DFT results

Ag3TeI in R3 / r2SCAN+rVV10 / ΔH<sub>f</sub>: -0.13 eV per atom
orthorhombic Ba<sub>4</sub>Pd<sub>3</sub>Zn in Pmm2, #25 / r2SCAN meta-GGA / ΔH<sub>f</sub>: -0.49 eV per atom
La5AgBi3 in P63/mcm / r2SCAN+rVV10 / ΔH<sub>f</sub>: -0.93 eV per atom
BaCa4Zn in P4/mmm / r2SCAN meta-GGA / ΔH<sub>f</sub>: -0.05 eV per atom
tetragonal Ti<sub>2</sub>Ag<sub>5</sub> in I4/mmm, #139 / r2SCAN meta-GGA / ΔH<sub>f</sub>: -0.03 eV per atom
Ca3Br5Cl in Cmmm / r2SCAN+rVV10 / ΔH<sub>f</sub>: -2.37 eV per atom
monoclinic MgH<sub>2</sub>Se<sub>2</sub>O<sub>8</sub> in P2<sub>1</sub>/c, #14 / r2SCAN meta-GGA / ΔH<sub>f</sub>: -1.14 eV per atom
orthorhombic Ba<sub>2</sub>SiP<sub>3</sub> in Cmce, #64 / r2SCAN+rVV10 / ΔH<sub>f</sub>: -0.94 eV per atom
rhombohedral CsHgCo<sub>2</sub>Br<sub>8</sub> in R-3, #148 / r2SCAN+U+rVV10 / ΔH<sub>f</sub>: -0.75 eV per atom
KLiMnS2 in I-4m2 / r2SCAN meta-GGA / ΔH<sub>f</sub>: -1.39 eV per atom
orthorhombic NdCoSb<sub>3</sub> in Pbcm, #57 / r2SCAN meta-GGA / ΔH<sub>f</sub>: -0.59 eV per atom
orthorhombic La<sub>2</sub>CuGaSe<sub>5</sub> in Cmc2<sub>1</sub>, #36 / r2SCAN+rVV10 / ΔH<sub>f</sub>: -1.51 eV per atom
orthorhombic Ba<sub>2</sub>AuHfTe<sub>5</sub> in Cmc2<sub>1</sub>, #36 / r2SCAN+rVV10 / ΔH<sub>f</sub>: -1.23 eV per atom
Ag3Sb in Pmm2 / r2SCAN meta-GGA / ΔH<sub>f</sub>: 0.12 eV per atom; vs lab value: formation enthalpy 0.002179 eV/atom (298.15 K, solid-state galvanic cell)
monoclinic K<sub>3</sub>TlU<sub>2</sub>Te<sub>6</sub> in C2/m, #12 / r2SCAN+rVV10 / ΔH<sub>f</sub>: -1.07 eV per atom
monoclinic C<sub>12</sub>H<sub>16</sub>Cl<sub>2</sub>CuN<sub>4</sub>O<sub>4</sub> in P2<sub>1</sub>/c, #14 / r2SCAN+rVV10 / ΔH<sub>f</sub>: -0.39 eV per atom